Simulation summary

BaFe$_{2}$ZrO$_{6}$ (P4/mmm, #123) | MS2 | net spin moment 0.20 μB per atom
TiCrCo4 (F-43m), -2.25% biaxial strain in the (001) plane | PW91 | net spin moment 1.23 μB per atom
BaMnIn$_{4}$O$_{8}$ (Imm2, #44) | r²SCAN | net spin moment 0.36 μB per atom
Fe$_{2}$CoNi (P4/mmm, #123), (001) plane strained biaxially by -1.5% | LDA | net spin moment 1.96 μB per atom
Gd$_{6}$Cd$_{22}$Al (Fm-3m, #225) | PBE+U | net spin moment 1.55 μB per atom
CdI2-type FeBr2 (P-3m1), +1% uniaxial strain along [11-20], other dimensions held | LDA | net spin moment 1.33 μB per atom [experimental value: unstrained FeBr2 (P-3m1): saturation moment per atom 1.416 μB (in a saturating field, 4.2 K, magnetization above the metamagnetic transition at 3.15 T)]
Fe$_{3}$Co (Cmmm, #65) | TPSS | net spin moment 2.18 μB per atom [experimental value: Fe0.75Co0.25 (alloy, Im-3m): saturation moment per atom 2.45 μB (magnetization)]
Fe$_{2}$NiSi (F-43m, #216), pressure: 15 GPa | MS2 | net spin moment 1.22 μB per atom [experimental value: Fe2NiSi (inverse Heusler, Hg2CuTi type, F-43m) at ambient pressure: saturation moment per atom 1.025 μB (SQUID magnetometry)]
Mn3Co3Sn2 (P-4m2), -1.6% biaxial strain in the (001) plane | GGA-PBEsol | net spin moment 1.48 μB per atom
WVS2Se2 (P3m1), -2% biaxial strain in the (0001) plane | PBE+D3(BJ) | net spin moment 0.13 μB per atom
CoFe (R-3m, #166) | WC | net spin moment 1.82 μB per atom [experimental value: CoFe (CuZn type, Pm-3m): saturation moment per atom 2.35 μB (0 K, ordered state)]
Mn3NiN (P-4m2), +2.4% biaxial strain in the (001) plane, other dimensions held | GGA-PBEsol | net spin moment 0.00 μB per atom